Computed values

According to optB88-vdW, InSn (P4/mmm) (at 4 gigapascals) has a volume per atom of 26.8 Å³ per atom.
At the DFT (PBEsol) level, L10 FePt (same cell size and shape as RuPt) shows a lowest optical-branch frequency at the BZ center (negative for an imaginary mode) of 140.7 cm-1.
According to DFT-LDA, AsCa4Sb (P4/mmm) has a ΔE_f of -0.93 eV atom⁻¹.
Experimentally, LaRuSn3 (Pm-3n) has a volume of 23.34 Å³/atom (diffraction). According to rMS-RPBEl, LaRuSn3 (I4mm) has a volume per atom of 25.0 Å³ per atom.
At the DFT (PBEsol) level, AgLiNaSb (P6_3mc) (-0.5% equibiaxial strain in (0001)) shows a volume per atom of 21.1 Å³ per atom.
At the SevenNet-l3i5 (machine-learned potential) level, CNTiV (R3m) (at 2.5 gigapascals) (remark: without LO-TO splitting) shows a highest optical phonon frequency at Γ of 651 cm-1.
According to r2SCAN meta-GGA, Cu2GePd3 (Cmmm) has a volume per atom of 13.7 Å³ per atom.
According to MACE-MPA-0 (machine-learned potential), AsBa4BiO8 (Cmmm) (ε_[100] = +0.75%, uniaxial) has an elastic strain energy of 0.293 meV/atom and a σ (uniaxial, tension positive) of 0.704 GPa.
Experiment gives CsF (Fm-3m) a volume of 27.11 Å³/atom (diffraction). According to WC, rock-salt CsF (Fm-3m) has a volume per atom of 26.8 Å³ per atom.
At the HSE06 hybrid DFT level, LiB (P63/mmc) (on the lattice of IrB) (remark: without LO-TO splitting) shows a highest optical phonon frequency at Γ of 608 cm-1.
At the r2SCAN+SOC level, Ag3BaIn (I4mm) shows a ΔE_f of -0.25 eV atom⁻¹.
According to PBEsol+U, BeHgS2 (Cm) has a hole effective mass (harmonic mean over directions) of 0.367 mₑ.
According to HSE06+D3, GaCl (C2/m) has a cell parameter a of 8.689 angstrom, a b-axis lattice constant of 4.628 angstrom, a c-axis lattice parameter of 6.289 angstrom, a ρ of 3.042 g/cm^3, a mean NN distance of 2.406 angstrom and a β angle of the conventional unit cell of 114.8 degrees.
According to HISS, Hf2LiNZr (P4/mmm) has a N(E) within ~0.2 eV of E_F of 0.334 states/eV per atom.
At the DFT (PBEsol) level, Cu3ZnAl2 (P4/mmm) (remark: without LO-TO splitting) shows a highest optical phonon frequency at Γ of 329 cm-1.
According to DFT (PBEsol), BeTe2Zn (P-4m2) (remark: without LO-TO splitting) has a highest optical phonon frequency at Γ of 477 cm-1.
According to DFT (PBEsol), AlPdSi2Y (I-4m2) has a N(E) within ~0.2 eV of E_F of 0.324 states/eV per atom, an isotropic shear modulus μ (Hill approximation) of 51.12 GPa, an isotropic Young's modulus in the Voigt–Reuss–Hill (VRH) scheme of 134.9 GPa, an elastic tensor component C11 of 196.6 GPa, an elastic tensor component C12 of 70.46 GPa and an elastic tensor component C13 of 96.92 GPa.
In the lab, unstrained HgCdC4N4S4 (I-4) shows a refractive index of 1.9814 (single crystal, at 589.3 nm, in the basal plane, 293 K). According to DFT (PBEsol), HgCdC4N4S4 (I-4) (+1.5% uniaxial strain along [100]) has a lowest optical-branch frequency at the BZ center (negative for an imaginary mode) of 30.68 cm-1, a mean clamped-ion dielectric constant of 3.433 and an orientationally averaged refractive index in the long-wavelength limit of 1.853.
At the DFT (PBEsol) level, CaO5PbZr (P-1) (ε_[100] = +1.2%, uniaxial) shows an elastic strain energy of 0.850 meV/atom and a σ (uniaxial, tension positive) of 1.619 GPa.
According to r2SCAN meta-GGA, IrPtSn4 (P4/mmm) (-1.6% biaxial strain in the (001) plane) has a volume per atom of 21.7 Å³ per atom.
According to DFT-LDA, YbCo2 (Fd-3m) (+3% biaxial strain in the (001) plane) (remark: 4f moments left out) has a N(E) within ~0.2 eV of E_F of 1.380 states/eV per atom, an electron spin polarization in an energy window around E_F of -59.35 % and a max. atomic spin moment m_s of 0.751 Bohr magnetons.
At the HSE06 hybrid DFT level, AsGa4NP2 (Cm) shows a calculated smallest direct gap of 0.457 eV.
According to HISS, Ir2Ti2Y (Fmmm) has a volume per atom of 19.0 Å³ per atom.
According to DFT (PBEsol), Mg2Si2P3As (C2) has an electron effective mass m* of 0.35 mₑ.